## Zr₆NiTe₂ in P6̄2m, hexagonal, Hf dopant on a Zr site (HfZr) (14-fold site), x_Hf = 16.7%
DFT (LDA) results
unit-cell parameter a: 7.573 Å
unit cell dimension c: 3.632 Å
volume change per atom: -0.646 %

## ordered TiGe₀.₅Si₁.₅ in C2, monoclinic
DFT-PBE results
unit-cell parameter a: 4.871 Å
cell parameter along the b axis: 8.364 Å
unit cell dimension c: 4.952 Å
β angle of the conventional unit cell: 119.4 degrees

## ScGaAl₂O₆ in R3, rhombohedral
DFT-PBEsol results
unit-cell parameter a: 4.958 Å
unit cell dimension c: 13.51 Å

## Cd₃S₂Se in P3m1, trigonal, Al dopant on a Cd site (AlCd) (site 5 of 6), 1 in every 18 substituted
DFT-PBE results
unit-cell parameter a: 4.245 Å
unit cell dimension c: 20.77 Å
mean distance between the dopant and its 4 nearest neighbours: 2.444 Å
volume change per atom: -0.276 %

## NbC, (0001) film, about 9 Å thick
DFT-PBE results
unit-cell parameter a: 3.712 Å
mean NN distance: 2.100 Å
distance between the outermost atomic planes: 6.705 Å

## ordered W₀.₅Mo₀.₅Te₂, 2D form
DFT-PBE results
unit-cell parameter a: 3.496 Å
cell parameter along the b axis: 6.338 Å
mean NN distance: 2.762 Å
distance between the outermost atomic planes: 4.189 Å
mean Te–neighbor distance (3 nearest neighbors): 2.785 Å

## ordered Sb₂Se₁.₅Te₁.₅ in Pm, monoclinic
PBE+D3(BJ) results
unit-cell parameter a: 11.66 Å
cell parameter along the b axis: 4.113 Å
unit cell dimension c: 12.30 Å

## ordered Ta₀.₂₅Nb₀.₇₅Sb in Cm, monoclinic
DFT-PBE results
unit-cell parameter a: 7.476 Å
cell parameter along the b axis: 7.474 Å
unit cell dimension c: 12.85 Å

## Sn₃PtSe₈ in P3̄m1, trigonal, As dopant on a Se site (AsSe) (site 3 of 4), x_As = 12.5%
r²SCAN+rVV10 results
unit-cell parameter a: 3.811 Å

## Sn₂TiGeSe₈ in P4̄, tetragonal, In dopant on a Sn site (InSn), 1 in every 4 substituted
DFT-PBE results
unit-cell parameter a: 6.052 Å
unit cell dimension c: 10.33 Å
mean distance between the dopant and its 4 nearest neighbours: 2.632 Å
volume change per atom: -1.855 %

## CoNi3Al4 in Fmmm, Cd substituting for Al (site 1 of 3), 12.5% Cd
DFT-PBE results
unit-cell parameter a: 5.829 Å
cell parameter along the b axis: 8.280 Å
unit cell dimension c: 16.52 Å
mean distance between the dopant and its 8 nearest neighbours: 2.585 Å
volume change per atom: 3.804 %

## ordered CoGe₀.₂₅Si₀.₇₅ in R3, rhombohedral, Cu dopant on a Co site (CuCo) (next to 6 Co, 1 Ge and 6 Si), 1 in every 16 substituted
DFT-PBEsol results
unit-cell parameter a: 6.267 Å
unit cell dimension c: 7.754 Å
mean distance between the dopant and its 13 nearest neighbours: 2.567 Å
volume change per atom: 0.905 %

## w-aluminum nitride
DFT-PBEsol results
unit-cell parameter a: 3.113 Å
unit cell dimension c: 4.982 Å
lab value: a = 3.11, c = 4.98 Å (wurtzite, 298 K, ultrafine powder, X-ray diffraction)

## Ga₃AsSb₂ in Pm, monoclinic, Ge dopant on a Ga site (GeGa) (site 3 of 6), 1 in every 12 substituted
DFT-PBEsol results
unit-cell parameter a: 7.351 Å
cell parameter along the b axis: 4.251 Å
unit cell dimension c: 10.34 Å
mean distance between the dopant and its 4 nearest neighbours: 2.665 Å
volume change per atom: 1.031 %

## Li₂SiMoTe₆ in Cm, monoclinic
DFT-PBE results
unit-cell parameter a: 12.48 Å
cell parameter along the b axis: 8.405 Å
unit cell dimension c: 7.186 Å

## rhombohedral germanium monotelluride, -1.5% biaxial strain in the (0001) plane
DFT-PBEsol results
unit-cell parameter a: 4.100 Å
unit cell dimension c: 10.56 Å
lab value: unstrained GeTe (R3m): a = 4.16, c = 10.677 Å (powder XRD)